| Compound | Space group | Case | Theory | Remark | top zone-centre optical mode [cm-1] | lab value |
|---|---|---|---|---|---|---|
| Ag1 Cu1 | No. 221 | - | HISS | without LO-TO splitting | 181 | - |
| ZnPd2In | Fm-3m | - | PBEsol | without LO-TO splitting | 177 | - |
| Al1 C1 O1 Sc1 | No. 186 | under uniaxial strain of -1.6% in the [1-100] direction | PBEsol | without LO-TO splitting | 812 | - |
| Pd3 W1 | No. 139 | - | rev-vdW-DF2 | without LO-TO splitting | 227 | - |
| B2 W2 Zr1 | No. 139 | - | PBEsol | without LO-TO splitting | 751 | - |
| Ga2 Ru1 | No. 70 | - | PBEsol | without LO-TO splitting | 293 | - |
| Pb2 S3 Se1 Sn2 | No. 166 | under uniaxial strain of -1.5% in the [0001] direction | r²SCAN | without LO-TO splitting | 233 | - |
| AuAgIn3Sn | Pmm2 | - | PBEsol | without LO-TO splitting | 150 | - |
| Cu3 S2 Tl1 | No. 12 | - | PET-OMat-S (machine-learned potential) | without LO-TO splitting | 317 | - |
| Be2 Hg1 Te4 Zn1 | No. 25 | - | r²SCAN | without LO-TO splitting | 446 | - |
| O4 Pb3 | No. 55 | biaxially strained by +0.75% in the (100) plane | r²SCAN | without LO-TO splitting | 511 | unstrained O4 Pb3 (minium, P42/mbc): highest zone-centre phonon = 548 cm⁻¹ (powder, 295 K, micro-Raman) |
| Ba1 F6 Si1 | No. 225 | - | N12 | without LO-TO splitting | 700 | - |